## VCo2Zn (space group P4/mmm, #123)
PBEsol results
density of states within about 0.2 eV of the Fermi level: 1.239 states/eV per atom
mean Fermi velocity: 1.630 10⁵ m/s

## NaLi2F3 (space group I4/mmm)
r2SCAN results
lowest optical phonon at the zone centre (negative if imaginary): -57.38 cm⁻¹
mean electronic relative permittivity: 1.858
long-wavelength refractive index (mean over directions): 1.363
birefringence (extraordinary less ordinary index): 0.004

## Pb5SSe3Te (space group R3m, #160)
PBEsol results
remark: doubtful: the gap is so narrow that the bands may be inverted
mean electron effective mass: 0.11 electron masses

## Be2SSe (space group P-4m2), at 3 GPa
PET-OMat-S+D3(BJ) (machine-learned potential) results
volume: 14.8 Å³ per atom

## InAl2P2As (space group I-4m2), -2.4% uniaxial strain along [110]
r2SCAN results
remark: without LO-TO splitting
highest zone-center phonon frequency: 435 cm⁻¹

## TiTa2Sb (space group P42/mmc, #131)
r2SCAN+D3(BJ) results
density of states within about 0.2 eV of the Fermi level: 1.027 states/eV per atom

## Ta3TiC4 (space group Pmmm, #47)
PBEsol results
density of states within about 0.2 eV of the Fermi level: 0.333 states/eV per atom

## NbWMo4 (space group Cmmm, #65)
HSE06 results
density of states within about 0.2 eV of the Fermi level: 0.410 states/eV per atom
shear modulus (Hill average): 133.7 GPa
Young's modulus (Hill average): 345.8 GPa
Poisson's ratio (Hill average): 0.294
longitudinal speed of sound in a polycrystal: 6.290 km/s
transverse speed of sound in a polycrystal: 3.400 km/s

## ScAgSn (space group F-43m, #216)
HSE06 results
volume: 22.7 Å³ per atom
expt.: ScAgSn (P-62m): volume 20.94 Å³/atom (293 K, diffraction)

## In3PtSn8 (space group Pm-3m)
SevenNet-l3i5 (machine-learned potential) results
elastic constant C11: 15.51 GPa
elastic constant C12: 18.15 GPa
elastic constant C44: -3.00 GPa

## Ta3ZrC4 (space group P-6m2, #187)
HSE06 results
remark: doubtful: it includes the strain energy of another functional's geometry
formation energy: -0.67 eV per atom

## Y4HfZrN6 (space group C2/m, #12)
r2SCAN results
mean distance from Hf to its 6 nearest neighbours: 2.302 Å
mean distance from Zr to its 6 nearest neighbours: 2.339 Å

## SrCa3Zn2 (space group P4mm, #99)
r2SCAN results
lattice constant a: 3.770 Å
lattice constant c: 13.51 Å
density: 2.929 g/cm³
mean distance to the nearest neighbour: 3.200 Å

## Cd2ZrO4 (space group Pbam, #55)
M06 results
calculated band gap: 3.60 eV

## tetragonal SiS2 (space group I-42d), +0.8% biaxial strain in the (100) plane
PBEsol+D3(BJ) results
calculated band gap: 3.07 eV

## B2S3 (space group Cmc21, #36), +1% uniaxial strain parallel to [100]
LDA results
calculated band gap: 1.74 eV
expt.: unstrained B2S3 (phase not stated): band gap 3.7 eV

## NaAg3Cl3Br (space group P4/mmm, #123)
AM05 results
volume: 21.8 Å³ per atom

## TiVN (space group P4/mmm, #123)
LDA results
volume: 11.0 Å³ per atom

## PtPd (space group P63/mmc, #194), using the PtAu cell parameters
HSE06 results
calculated band gap: 0.00 eV

## Ni3In (space group P63/mmc, #194), -2.4% [1-100] uniaxial strain, lateral dimensions fixed
HISS results
calculated band gap: 0.00 eV
expt.: unstrained Ni3In (P63/mmc): band gap 0 eV (a metal, no gap)

## BiAsO4 (space group Pbcn)
r2SCAN results
volume: 13.2 Å³ per atom
expt.: BiAsO4 (P21/c): volume 13.35 Å³/atom (diffraction)

## WPt4 (space group I4/m, #87)
EAM (force field) results
bulk modulus: 222 GPa

## VNbCSn (space group P-6m2)
r2SCAN+SOC results
formation energy: -0.45 eV per atom

## YNiB2 (space group Amm2, #38), at 6 GPa
r2SCAN results
longest distance from Y to its first shell of neighbours: 3.095 Å
change in volume: -4.129 %

## MgNb2Ni3 (space group P4/mmm), +0.8% biaxial strain in the (001) plane
PBEsol results
volume: 13.8 Å³ per atom

## Ba2YZrO6 (space group C2/m, #12)
r2SCAN results
volume: 15.9 Å³ per atom

## In2NSb (space group Pmc21, #26)
PBEsol results
formation energy: 0.17 eV per atom

## LaHf2Cd3In6 (space group C2/m, #12)
PBEsol results
calculated band gap: 0.00 eV

## SrPt2ZnGa (space group I-4m2, #119)
r2SCAN results
resistivity at 300 K: 14.7 μΩ cm

## β-As2Te3, (0001) biaxial strain, ε = -1.6%
BEEF-vdW results
energy relative to the unstrained cell: 3.775 meV/atom
mean in-plane stress, positive in tension: -1.288 GPa

## Ca5Mg (space group P4/mmm, #123)
HSE06 results
density of states within about 0.4 eV of the Fermi level: 0.821 states/eV per atom

## CaRhCoP2 (space group I-4m2)
PBEsol results
formation energy: -0.96 eV per atom